Computed values

| Compound | Symmetry | System | Method | Remark | Result | experiment |
|---|---|---|---|---|---|---|
| Ag2CuSbTe4 | #121 | +2% uniaxial strain along [100] | PBEsol | - | theoretical band gap E_g 0.0 eV | - |
| Pb3ZnSe3Te | R3m | on the lattice of Pb3CdSe3Te | HSEsol | - | theoretical smallest valence-to-conduction band gap at the same k-point 0.860 eV | - |
| Zr2Sn | #140 | - | MACE-MPA-0 (machine-learned potential) | - | single-crystal elastic constant C44 67.21 GPa; Poisson's ratio (Voigt–Reuss–Hill average) 0.279; longitudinal sound velocity v_l (polycrystalline) 4.832 km/s; aggregate shear-wave velocity V_S 2.675 km/s; θ_D from elastic constants 313.0 K | - |
| chalcopyrite zinc germanium diarsenide | #122 | +1.2% biaxial strain in the (001) plane | PBEsol | without LO-TO splitting | maximum zone-center phonon frequency (no LO-TO splitting) 264 cm-1 | unstrained ZnGeAs2 (I-42d): highest zone-centre phonon = 276 cm⁻¹ (room-temperature micro-Raman) |